Calculated properties

At the r2SCAN level, the (010) face of orthorhombic TiVSi4 [Amm2, orthorhombic] (film 5.2 angstroms in thickness) shows an electronic density of states near the Fermi level (within about 0.2 eV) of 0.644 states/eV per atom.
At the HSE06@PBE level, the point defect N_S (site 3 of 8) in trigonal ZrSnS4 [P3m1, trigonal] (1 in every 24 substituted) shows a calculated gap between the highest occupied and lowest unoccupied levels of 1.230 eV and a highest spin moment of any atom of 0.265 μB.
At the PBEsol level, the point defect S_P in rhombohedral K4ZnP2 [R-3m, rhombohedral] (1 in every 8 substituted) shows a unit-cell parameter a of 5.589 Å, a c of 26.02 Å, an avg. dopant–NN distance of 2.202 Å and a ΔV/V (per-atom volumes) of 0.653 %.
In experiments on Ni3Fe (Pm-3m), the saturation moment per atom is 1.183 μB (magnetic induction). At the PBE level, L12 Ni3Fe [Pm-3m, cubic] shows a magnetic moment per atom of 1.20 μB/atom.
At the HSE06@PBE level, monoclinic ordered GaAs0.8Sb0.2 [Cm, monoclinic] shows a calculated lowest direct band-gap energy E_dir of 0.942 eV.
At the PBE level, a neutral H interstitial in Ba2ScTaO6 [P4/mmm] (30-atom cell) shows a total magnetization of the cell of 1 μB and a highest spin moment of any atom of 0.333 μB.
In the lab, the (11-20) surface of ZnO (P63mc) shows an electron affinity of 4.38 eV ((11-20) face). According to HSE06@PBE, the (11-20) surface of wurtzite ZnO [P63mc] (9.9 Å film) has an electron affinity (EA) of 4.75 eV.
At the r2SCAN level, a neutral N vacancy (next to 1 Al, 3 In and 2 Sc) in Sc2In3AlN6 [Pm] (24-atom cell) shows a mean radial shift ⟨Δr⟩ of the defect's first neighbours (negative if inward) of 0.007 Å and a maximum host-atom displacement Δr_max of 0.152 Å.
At the PBE level, the (100) surface of ScAg2 [I4/mmm] (7.1 Å film) shows a surface energy of 1.36 J/m2.
According to PBE+D3(BJ), monoclinic HfSn2Se6 [C2/m, monoclinic] has a unit-cell parameter a of 13.96 Å, a cell length b of 3.795 Å, a c of 8.844 Å, a ρ_calc of 6.480 g/cm3, an average nearest-neighbor distance ⟨dNN⟩ of 2.698 Å and a conventional-cell β of 103.3 degrees.
At the rev-vdW-DF2 level, cubic ordered AlAs0.25P0.75 [P-43m, cubic] shows a mixing energy relative to AlAs and AlP in the F-43m structure of 6.498 meV/atom.
According to PBE, a neutral Zn vacancy (next to 1 S and 3 Se) in Zn2SSe [P3m1] (36-atom cell) has a mean radial shift ⟨Δr⟩ of the defect's first neighbours (negative if inward) of -0.121 Å and a maximum host-atom displacement Δr_max of 0.147 Å.
At the PBEsol level, the (110) face of cubic GeNiSi [F-43m, cubic] (film 9.8 angstroms in thickness) shows a surface energy of 1.14 J/m2.
At the GLLB-SC level, hexagonal tungsten dioxide [P6_3/mmc, hexagonal] shows a calculated lowest direct band-gap energy E_dir of 1.977 eV.
According to r2SCAN+rVV10, cubic Sr2LaIn [Fm-3m, cubic] (remark: doubtful: it includes the strain energy of another functional's geometry) has a formation enthalpy of -0.02 eV atom⁻¹.
At the PBEsol level, the (100) face of monoclinic PdAg2 [C2/m, monoclinic] (film 12.7 angstroms in thickness) shows an electronic density of states near the Fermi level (within about 0.2 eV) of 0.344 states/eV per atom.
At the HSE06@PBE level, the (010) surface of NaNO2 [Imm2] (13.7 Å film) shows an electron affinity (EA) of 3.67 eV.
At the MACE-MPA-0 (machine-learned potential) level, the (010) surface of Ba2BiTaO6 [C2/m] (12.2 Å film) shows a surface energy of 0.63 J/m2.
According to MACE-MPA-0+D3(BJ) (machine-learned potential), the point defect Pb_In (site 3 of 3) in trigonal ordered In0.5Al0.5N [P3m1, trigonal] (1 in every 9 substituted) has a substitution energy E_sub of 1.83 eV.
According to LDA, orthorhombic Al2SnO5 [Cmcm, orthorhombic] has a formation enthalpy of -2.77 eV atom⁻¹.
At the RPBE level, the (100) face of orthorhombic ordered Ge0.5Si0.5O2 [Cmmm, orthorhombic] (film 15.3 angstroms in thickness) shows an ionization potential (IP) of 7.82 eV.
At the PBEsol level, SrCaVTaO6 [Pmmm] (remark: doubtful: it includes the strain energy of another functional's geometry) shows a mixing energy relative to Sr2VTaO6 and Ca2VTaO6 in the P4/mmm structure of 1.054 meV/atom.
At the PBE level, orthorhombic ordered PtGe0.5Si0.5 [Pmc2_1, orthorhombic] shows an electronic density of states near the Fermi level (within about 0.4 eV) of 0.267 states/eV per atom.
At the PBE level, the (11-20) face of trigonal ordered Sn1.5Ge0.5C [P3m1, trigonal] (film 5.7 angstroms in thickness) (remark: doubtful: it includes the strain energy of another functional's geometry) shows a surface energy of 0.34 J/m2.